Calculated properties

r2SCAN predicts that a (102) slab of rhodium(III) oxide(II) has a surface energy γ of 1.88 J m⁻².
r2SCAN predicts that the Os2WC2 (0001) surface (P63/mmc) has a surface energy γ of 3.39 J m⁻².
r²SCAN+rVV10 predicts that the MgYCaLiS4 (111) surface (P2/m) has a surface energy γ of 0.62 J m⁻².
r2SCAN predicts that ZrInN2 (R-3m) has a crystallographic density Dx of 7.74 g cm⁻³, a cohesive energy of the solid of 5.13 eV/atom and a total density of states (TDOS) at EF of 0.39 per eV per atom.
r2SCAN gives the (100) surface of Sm3Ru2Ge4 (C2/m) a work function Φ of 2.69 eV.
HSE06 gives TiO2-II (Pbcn) a computed band gap of 4.24 eV. In experiments on TiO2 (Pbcn), the optical gap is 3.18 eV (nanostructure, roughly, taken as an indirect gap, at an unstated temperature, by EELS and diffuse reflectance, on a nanocrystalline powder).
r2SCAN predicts that π-erbium orthoborate has a volume per atom of 10.6 Å³/atom. Measurements on it find a volume of 10.79 Å³/atom (293 K, diffraction).
r²SCAN+rVV10 gives ordered CaTe0.25S0.75 (C2/m) a bulk elastic modulus of 55 GPa.
r2SCAN predicts that the Cu2K4Te2S (111) surface (Pbcn) has an ionization energy of 3.43 eV.
r2SCAN gives AlGaMg2BaN4 (I-4) a bulk elastic modulus of 132 GPa.
the study of a defect in DD-RSH-CAM (with r²SCAN's lattice and size correction) predicts that a sulfur vacancy defect in GaHg2AgS4 (I-42m) has a DD-RSH-CAM depth of the deepest anion vacancy defect level, measured from the nearer of the VBM and CBM of 0.46 eV and an EC − ED (DD-RSH-CAM) of 0.46 eV.
r²SCAN+rVV10 predicts that Ga3BO6 (Pnma) has a bulk elastic modulus of 219 GPa.
r²SCAN+rVV10 gives thallium metavanadate (TlVO3) (P21/m) a crystallographic density Dx of 6.44 g cm⁻³, an energy above the lowest-energy combination of other phases of 13 meV/atom and a cohesive energy of the solid of 5.28 eV/atom. As measured, TlVO3 (Pbcm) has a density of 6.09 g/cm³ (290 K).
PBEsol predicts that Rh4Ni8Y5 (I-4m2) has a heat of formation of -0.43 eV/atom.
r²SCAN+rVV10 predicts that the Ac2BaGeSe2 (10-13) surface (P-3m1) has a surface energy γ of 0.75 J m⁻².
r2SCAN gives Mg2PCl (I-42d) a heat of formation of -1.13 eV/atom.
r2SCAN predicts that CoCu10Si (I4/mmm) has a modulus of rigidity of 61 GPa and a Young's modulus of 163 GPa.
r2SCAN predicts that Cu2Au13 (P-1) has a modulus of rigidity of 19 GPa and a Young's modulus of 55 GPa.
r²SCAN+rVV10 predicts that InSbO2F4 (P21/c) has a crystallographic density Dx of 5.65 g cm⁻³, an energy above the lowest-energy combination of other phases of 33 meV/atom and a cohesive energy of the solid of 4.12 eV/atom.
HSE06+D3 gives Mn16O48AtCl15 (Pm) a volume per atom of 17.9 Å³/atom.
r²SCAN+U, scaled to measurement gives MgS5Br4 (P1) a Mn²⁺ emission energy (r2SCAN+U) of 2.46 eV.
r2SCAN predicts that the Rh5Ge3 (01-12) surface (R-3m) has a surface energy γ of 1.82 J m⁻².
r²SCAN+rVV10 predicts that Al2Ga2Ge9SiO26 (P-1) has a modulus of rigidity of 137 GPa and a Young's modulus of 347 GPa.
r2SCAN predicts that Pt2Pd2Ni (P4/mmm) has a crystallographic density Dx of 15.37 g cm⁻³, an energy above the lowest-energy combination of other phases of 17 meV/atom, a cohesive energy of the solid of 4.92 eV/atom and a total density of states (TDOS) at EF of 1.03 per eV per atom.
r²SCAN+rVV10 gives Au16Ag17Sr20 (Cm) a volume per atom of 27.1 Å³/atom.
r²SCAN+U predicts that Ba4Ni4MoO28P7 (P1) has a crystallographic density Dx of 4.44 g cm⁻³ and an energy above the lowest-energy combination of other phases of 50 meV/atom.
HSE06 predicts that KIrS2O8 (C2/m) has a computed band gap of 3.77 eV.
r²SCAN+rVV10 gives a (0001) slab of dysprosium oxide (Dy2O3) (P-3m1) (remark: about 0.6 eV less on a face of like energy; 4f levels left out) an electron affinity (semilocal DFT) of 1.85 eV and a semilocal IP of 6.53 eV.
r²SCAN+rVV10 predicts that the (100) surface of CsRbGdLuO4 (Pmma) has a surface energy γ of 0.63 J m⁻².
r2SCAN predicts that the Sn3Au2PtNa3 (21-30) surface (P-62m) has a surface energy γ of 0.64 J m⁻².
r2SCAN predicts that LuBiMg2O6 (R3) has a crystallographic density Dx of 7.27 g cm⁻³, an energy above the lowest-energy combination of other phases of 48 meV/atom and a cohesive energy of the solid of 5.16 eV/atom.
r2SCAN gives the Al4Lu2Ba6O15 (101) surface (P2/c) an ionization energy of 4.07 eV.